PET-OMat-S (machine-learned potential) run on wurtzite cadmium telluride finished: ΔEf = -0.5 eV per atom [lab value: CdTe (F-43m): formation enthalpy = -92.5 kJ/mol, or -0.479 eV/atom (single crystal, 298 K)]
DFT (PBE) run on BiSb5Te9, nanosheet, uniaxial ΔL/L0 = -2% along the in-plane direction orthogonal to a shortest lattice vector finished: valence band maximum below the vacuum level = 5.0 eV
PBE0@PBE run on Li4OS in P-43m finished: calculated minimum direct band gap = 4.699 eV
GLLB-SC run on ordered Mg0.75Cd0.25S in P-43m, (111)-plane biaxial strain: -4.5% finished: me* = 0.29 m₀
DFT (PBEsol) run on Ru2SnPb3O9 in P4/mmm, (001)-plane biaxial strain: +1.5% finished: DOS within ~0.4 eV of EF = 0.367 states/eV per atom, spin polarization ratio near the Fermi energy = -10.94 %, maximum site-projected spin moment = 0.971 Bohr magnetons, E_strained − E_unstrained = 5.742 meV/atom, direction-averaged in-plane stress σip (positive for tension) = 4.942 GPa
GFN1-xTB (tight binding) run on SnSi2 in Cm finished: bulk modulus K = 75 GPa
HSE03 run on BiSb3SeTe5 in Cm, (001)-plane biaxial strain: -3% finished: calculated minimum direct band gap = 0.468 eV
MACE-MPA-0 (machine-learned potential) run on Li2MnSiO4 in Fmm2, -1% biaxial strain in the (100) plane finished: E_strained − E_unstrained = 0.894 meV/atom, direction-averaged in-plane stress σip (positive for tension) = -1.330 GPa
MACE-MPA-0 (machine-learned potential) run on CoFe7 in Immm finished: ΔEf = 0.0 eV per atom
B3LYP run on ordered Ba0.5Ca0.5TiO3 in P4/mmm finished: calculated minimum direct band gap = 3.808 eV
mBJ run on ordered Sc0.5In0.5N in R-3m, -3.6% biaxial strain in (0001), no Poisson relaxation finished: calculated minimum direct band gap = 3.620 eV
DFT (PBEsol) run on β′-RuNb finished: V/N = 15 Å3/atom [lab value: volume = 15.21 Å³/atom (diffraction)]